When Sn$_{2}$CdMgSi$_{4}$O$_{12}$ [C2] is calculated with PBEsol, the volume is 12.3 Å³/atom.

As measured, Ni (Fm-3m) has an ordered moment of 0.6 μB (for Ni, reduced to saturation at 0 K). When Ni [Fm$\bar{3}$m] is calculated with PBEsol, the density of states within about 0.2 eV of the Fermi level is 1.629 states/eV per atom, the mean Fermi velocity is 2.920 10⁵ m/s, the spin polarisation near the Fermi level is -79.16 % and the largest spin moment on one atom is 0.675 μB.